Computed values

1. Ta2V3Os(10-12) surface (P6_3/mmc): r2SCAN work function φ 4.01 eV
2. V6CoRh (Pm-3), (100) surface: r2SCAN surface energy γ 2.95 J m-2
3. Hf7SiO16 (P1), B_i: SCAN relaxation volume of one B interstitial 18.7 Å^3
4. Hf2ZrO (Cc): r²SCAN+rVV10 bulk modulus B0 155 GPa
5. SrLaInO4 (Pmc2_1): r2SCAN bulk modulus B0 127 GPa
6. Hf3Ge2 (P4/mbm), interstitial C: r2SCAN interstitial carbon binding energy 1.04 eV, relaxation volume of one C interstitial 3.3 Å^3, C-induced change in net cell magnetic moment (one atom added) 0.00 μ_B
7. praseodymium(III) phosphate (PrPO4) (I4_1/amd): r2SCAN volume per atom 13.4 Å³/atom [experimental value: PrPO4 (P21/c): volume = 12.30 Å³/atom (diffraction)]
8. ordered Hg0.75Zn0.25S (P-43m): r²SCAN+rVV10 mass density 6.92 g/cm³, E_compound − E_competing phases 42 meV atom⁻¹, crystal binding energy relative to isolated atoms 2.41 eV per atom
9. PtPb2 (I4/mcm): PBEsol volume per atom 23.2 Å³/atom
10. CaSn2F6 (P-1): r²SCAN+rVV10 total magnetic moment per atom 0.00 μB/atom
11. Sr3LaNb3O12 (R3): r2SCAN mass density 5.71 g/cm³, E_compound − E_competing phases 5 meV atom⁻¹, crystal binding energy relative to isolated atoms 6.58 eV per atom
12. ordered AlSb0.5P0.5(112) surface (P-4m2): r2SCAN ionization potential (IP) 5.31 eV